Simulation summary

compound  symmetry  experimental value  functional  result
monoclinic SrTiN2O8  C2/c, monoclinic  -  CAM-B3LYP  calculated band-gap energy 7.0 eV
monoclinic C22H14N2  P21/c, monoclinic  volume 9.59 Å³/atom (293 K, diffraction)  rVV10  mean atomic volume 9 Å^3/atom
orthorhombic Sc5Bi  Cmmm, orthorhombic  -  GGA-PBEsol  elastic Debye temperature θD 278.5 K
Ag2InGaSe4  P-3m1  AgGa0.5In0.5Se2 (alloy, I-42d): band gap 1.4 eV (optical transmission edge)  HSEsol  calculated band-gap energy 0.7 eV
rhombohedral Ca2RhPt3  R-3m, rhombohedral  -  PBEsol+SOC  density of electronic states g(E) within roughly 0.2 eV on either side of the Fermi level 0.411 states/eV per atom
orthorhombic ordered CsMg0.5Cd0.5Sb0.75As0.25  Fmm2, orthorhombic  -  r²SCAN  unit-cell edge length a 9.715 Å; lattice constant b 9.760 Å; unit-cell parameter c 18.00 Å; ρ_calc 4.845 g/cm³; average nearest-neighbor distance 3.157 Å; min. Sb–1NN distance 2.937 Å
TaCo2Al  Fm-3m  ordered moment 0.75 μB (for Co)  PBEsol+SOC  density of electronic states g(E) within roughly 0.2 eV on either side of the Fermi level 0.490 states/eV per atom; largest atomic spin magnetic moment 0.951 Bohr magnetons; magnitude of the largest atomic orbital magnetic moment 0.053 Bohr magnetons
roquesite (CuInS2)  -  band gap 1.53 eV (chalcopyrite)  HSE  calculated band-gap energy 1.2 eV